We ran r2SCAN on Zn<sub>4</sub>InAlAs<sub>2</sub>Se<sub>4</sub> (No. 5) and found that its shear modulus is 31 GPa and its Young's modulus is 80 GPa.
When Li<sub>2</sub>PdS (No. 216) is calculated with r2SCAN, the energy of formation is -0.74 eV/atom.
When Ta4W18AsP (P4mm) is calculated with PBEsol, the net moment is 0.00 μB/atom.
When CsCuTe (P213) is calculated with r2SCAN+rVV10, with faces that a learned potential relaxed and DFT didn't, the formation energy of a 5 nm particle, from slabs that a learned potential relaxed and DFT didn't is -0.591 eV per atom.
When Na<sub>2</sub>H<sub>3</sub>IO<sub>6</sub> (No. 146) is calculated with r2SCAN+rVV10, the density is 3.65 g/cm³, the energy above competing phases is -21 meV/atom and the cohesive energy is 3.44 eV/atom.
When TlZnInF<sub>6</sub> (No. 62) is calculated with derived from HSE06, and from the study of self-trapping (r2SCAN, with the carrier's self-interaction removed), with any spin-orbit correction, the calculated band gap, with any spin-orbit shift, less the depth of the self-trapped hole's level is 2.69 eV.
When SrHf(BO<sub>3</sub>)<sub>2</sub> (No. 148) is calculated with HSE06, the calculated band gap is 7.10 eV.
We ran r2SCAN+rVV10 on a (001)-oriented monoclinic PbCdI4 surface (P21/c, monoclinic) and found that its surface energy is 0.17 J/m2.
Experimentally, Zn3WN4 (Pmn21) has a band gap of 4.0 eV (powder, diffuse reflectance). When wurtzite-derived Zn<sub>3</sub>WN<sub>4</sub> is calculated with HSE06, the calculated band gap is 3.88 eV.
We ran HSE06+D3 on Rb<sub>2</sub>BaO<sub>2</sub> (No. 19) and found that its volume is 23.2 Å³/atom.
We ran r2SCAN on Re<sub>2</sub>Au<sub>5</sub>Al<sub>2</sub>Si<sub>2</sub> (No. 139) and found that its bulk modulus is 182 GPa.
We ran BEEF-vdW, on RPBE's structures on a (0001) slab of Ti<sub>4</sub>Pt<sub>2</sub>C<sub>3</sub> (No. 164) (slab: large) and found that its adsorption energy of F by BEEF-vdW is 0.56 eV.
In the lab, RbF (Fm-3m) shows a band gap of 10.3 eV (NaCl structure). When rocksalt RbF is calculated with evGW0, the calculated band gap is 10.39 eV.
We ran r2SCAN+rVV10 on Ca3MgTeSe3 (P4/mmm) and found that its energy of formation is -1.98 eV/atom.
When Hf2GaC (R-3m) is calculated with r2SCAN, the shear modulus is 101 GPa and the Young's modulus is 246 GPa.
We ran r2SCAN on a (110) slab of Ba<sub>2</sub>RhHO<sub>2</sub> (No. 71) and found that its surface energy is 0.43 J/m2.
When CsCuBeTe2 (Pbcm) is calculated with HSE06, the calculated band gap is 2.38 eV.
When LiH<sub>2</sub>AsO<sub>4</sub> (No. 12) is calculated with r2SCAN+D4, the net moment is 0.00 μB/atom.
We ran r2SCAN on tetragonal YMn2Ge2 (I4/mmm, tetragonal) and found that its magnetisation is 0.00 T and its size of the spin polarisation at Fermi level is 0.00 %.
We ran r2SCAN on a (31-1) slab of LaBO<sub>3</sub> (No. 15) and found that its surface energy is 0.73 J/m2.
When Hf<sub>2</sub>Te (No. 12) is calculated with r2SCAN, the density is 10.10 g/cm³, the energy above competing phases is 26 meV/atom, the cohesive energy is 5.55 eV/atom and the states at Fermi level is 0.58 per eV per atom.
We ran r2SCAN+U on Cs<sub>3</sub>Mo<sub>2</sub>O<sub>8</sub> (No. 15) and found that its volume is 21.4 Å³/atom.
We ran r2SCAN on Ti<sub>2</sub>V<sub>3</sub>CrB<sub>2</sub>C<sub>4</sub> (No. 38) and found that its energy of formation is -0.74 eV/atom.
When ThHfO4 (P2/c) is calculated with r2SCAN+rVV10, the bulk modulus is 176 GPa.
We ran r2SCAN+U on Y2ZnMn4Te4O24 (P-1) and found that its density is 5.44 g/cm³ and its energy above competing phases is 4 meV/atom.
We ran r2SCAN on Ca<sub>2</sub>Hf<sub>9</sub>P<sub>12</sub> (No. 12) and found that its density is 7.44 g/cm³, its energy above competing phases is 61 meV/atom, its cohesive energy is 5.80 eV/atom and its states at Fermi level is 0.30 per eV per atom.
We ran r2SCAN on OsSbP (P21/c) and found that its energy of formation is -0.25 eV/atom.
When a (103) slab of HgTlIn<sub>2</sub>P<sub>4</sub> (No. 121) is calculated with r2SCAN+rVV10, the surface energy is 0.55 J/m2.
When MgAl<sub>2</sub>SiC<sub>3</sub> (No. 61) is calculated with r2SCAN, the net moment is 0.00 μB/atom.
When PrPaO<sub>4</sub> (No. 57) is calculated with HSE06 (remark: 4f levels left out), the calculated least direct gap is 4.59 eV.
When LiCu (No. 221) is calculated with r2SCAN, the volume is 12.4 Å³/atom.
When a (0001) slab of Nb<sub>3</sub>Al<sub>2</sub>C<sub>2</sub> (No. 194) is calculated with RPBE, the adsorption energy of H by RPBE is -0.28 eV, the adsorption energy of OH by RPBE is -1.28 eV and the adsorption energy of H less that of OH by RPBE is 1.00 eV.